First-principles data

Q: What does LDA give for RhPt$_2$Zn [Cmmm] (under biaxial strain of -4.5% in the (001) plane)?
A: The computed band gap is 0.00 eV.

Q: What does r2SCAN+D4 give for AgAlSiTe2Se2 [C2]?
A: The mean electron effective mass is 0.59 m_e.

Task: estimate the r2SCAN+D3(BJ) result for H$_2$InCl$_5$ [P1].
Answer: hole mass (harmonic mean over directions) 1.911 m_e

Task: estimate the PET-OMat-S (machine-learned potential) result for BaScSb [P4/nmm].
Answer: lowest optical phonon at the zone centre (negative if imaginary) 56.94 cm⁻¹

Q: What does PET-OMat-S (machine-learned potential) give for BaZnSiGe$_2$ [I4mm]?
A: The elastic constant C44 is 32.11 GPa, the Poisson's ratio (Hill average) is 0.300, the longitudinal speed of sound in a polycrystal is 3.959 km/s, the transverse speed of sound in a polycrystal is 2.115 km/s and the elastic Debye temperature is 249.5 K.

Task: estimate the HSE06 result for Zr$_2$SiSb$_3$ [P$\bar{4}$m2].
Answer: computed band gap 0.00 eV

Task: estimate the HSE12s result for Ag$_5$Sn [R32] (under biaxial strain of +1.2% in the (10$\bar{1}$0) plane).
Answer: computed band gap 0.00 eV

Q: What does r2SCAN give for Ca$_3$As$_2$P [P$\bar{6}$2m] (uniaxial strain ε = -0.75% along [0001])?
A: The lowest optical phonon at the zone centre (negative if imaginary) is 93.43 cm⁻¹.

Q: What does optB88-vdW give for LaTaNbAu2 [I-4m2]?
A: The density of states within about 0.2 eV of the Fermi level is 1.257 states/eV per atom.

Q: What does r2SCAN give for Cd$_3$PClI$_2$ [Pm]?
A: The lowest optical phonon at the zone centre (negative if imaginary) is 25.64 cm⁻¹, the mean electronic relative permittivity is 4.674 and the long-wavelength refractive index (mean over directions) is 2.162.

Q: What does LDA give for K$_2$PbSnP$_2$ [P3m1]?
A: The elastic Debye temperature is 230.9 K.

Task: estimate the PET-OMAD-S (machine-learned potential) result for CaCdBi [I4/mmm].
Answer: shear modulus (Hill average) 17.23 GPa, Young's modulus (Hill average) 45.51 GPa, elastic constant C11 64.82 GPa, elastic constant C12 42.97 GPa, elastic constant C13 20.76 GPa and elastic constant C33 82.36 GPa

Q: What does r2SCAN+SOC give for Ag$_4$Si [Im$\bar{3}$m]?
A: The computed band gap is 0.00 eV.

Q: What does N12 give for V$_4$Au$_2$CN [P$\bar{3}$m1]?
A: The formation energy is -0.53 eV/atom.

Q: What does PBEsol+SOC give for Ba$_2$CrTaO$_6$ [Fm$\bar{3}$m] (remark: not the ground state)?
A: The largest spin moment on one atom is 2.682 μB and the largest orbital moment on one atom, in size is 0.049 μB.

Task: estimate the GAM result for Ag$_2$CuPSe$_4$ [I$\bar{4}$].
Answer: volume 25.7 Å³/atom

Q: What does OFR2 give for RuRh [P-6m2]?
A: The volume is 13.5 Å³/atom.

In the lab, unstrained Al (Fm-3m) shows a plasma energy of 14.9 eV and a product of resistivity and mean free path of 7.6 10⁻¹⁶ Ω m² (single crystal, by Fuchs' model, residual resistivity against thickness).
Q: What does TM give for Al [Fm-3m] (+1.12% shear strain between [001] and [110])?
A: The density of states within about 0.2 eV of the Fermi level is 0.376 states/eV per atom, the mean Fermi velocity is 14.54 10⁵ m/s, the Drude plasma energy (mean over directions) is 12.20 eV, the resistivity times mean free path, ρλ (mean over directions) is 5.157 10⁻¹⁶ Ω m², the energy relative to the unstrained cell is 0.458 meV/atom and the shear stress is 0.616 GPa.

Q: What does HSE06 give for AuCd-type MoPt (under biaxial strain of -0.8% in the (010) plane) (remark: without LO-TO splitting)?
A: The highest zone-center phonon frequency is 237 cm-1.

Task: estimate the PBEsol result for Mg2CuGaS4 [I-42m].
Answer: formation energy -0.99 eV/atom

Task: estimate the vdW-DF2 result for Sn$_3$CdSSe$_3$ [R3m] (remark: doubtful: the cell's symmetry or starting geometry may have kept it from a lower structure).
Answer: volume 30.4 Å³/atom

Task: estimate the LDA (VWN) result for ordered Sc$_{0.75}$Al$_{0.25}$N [Cmmm] (under biaxial strain of -1% in the (001) plane) (remark: doubtful: the gap is so narrow that the bands may be crossed or inverted).
Answer: computed smallest direct gap 0.086 eV

Task: estimate the SevenNet-l3i5 (machine-learned potential) result for Ti$_2$Cr [Cmcm] (under biaxial strain of -1.5% in the (001) plane).
Answer: volume 14.8 Å³/atom

Task: estimate the PBEsol result for Sr$_3$W$_2$O$_9$ [R$\bar{3}$m].
Answer: lowest optical phonon at the zone centre (negative if imaginary) -78.69 cm⁻¹, mean electronic relative permittivity 4.923, long-wavelength refractive index (mean over directions) 2.219 and birefringence (extraordinary less ordinary index) -0.122